DFT results

Crystal; Space group; System; Theory; Remark; Result; measured
Ruddlesden-Popper Sr2HfO4; I4/mmm; -; PBE; -; volume 15 Å³ per atom; -
PbSiCSn; -; sheet; PBE; doubtful; work function 4.3 eV; -
hexagonal NbW3Se8; P-6m2, no. 187; biaxial ε∥ = +3%, (0001) plane; r2SCAN+rVV10; without LO-TO splitting; highest zone-center phonon frequency 304 cm⁻¹; -
hexagonal W6ZnSiS6; P-6, no. 174; -; r2SCAN; -; density of states within about 0.4 eV of the Fermi level 0.286 states/eV per atom; -
willemite-II Si3N4; -; -; HSE06@PBE; -; calculated smallest direct gap 5.734 eV; Si3N4 (cubic spinel, Fd-3m): band gap 4.8 eV (powder, soft X-ray absorption and emission spectroscopy)
trigonal Cd2Hg3ZnTe6; P3m1, no. 156; ordered, space group P3m1, 30% unlike pairs; PET-OMAD-S (machine-learned potential); -; volume 33 Å³ per atom; -
rhombohedral MgScAlO4; R3m, no. 160; uniaxial strain ∥ [11-20]: -1.6%; PBEsol; -; calculated smallest direct gap 4.331 eV; -
triclinic Rb2NiZn3F10; P-1, no. 2; -; PBE+U; -; formation energy -2.6 eV per atom; -
NiH; Fm-3m; -; PBEsol; -; volume 6 Å³ per atom; -
rhombohedral MgZn3HfO6; R3m, no. 160; -; SevenNet-l3i5 (machine-learned potential); without LO-TO splitting; highest zone-center phonon frequency 613 cm⁻¹; -
Zr2W2C3; R3m; -0.5% biaxial strain in the (0001) plane; WC; -; density of states within about 0.2 eV of the Fermi level 0.430 states/eV per atom; -
cubic RuTe2; -; -; GLLB-SC; -; calculated smallest direct gap 0.904 eV; -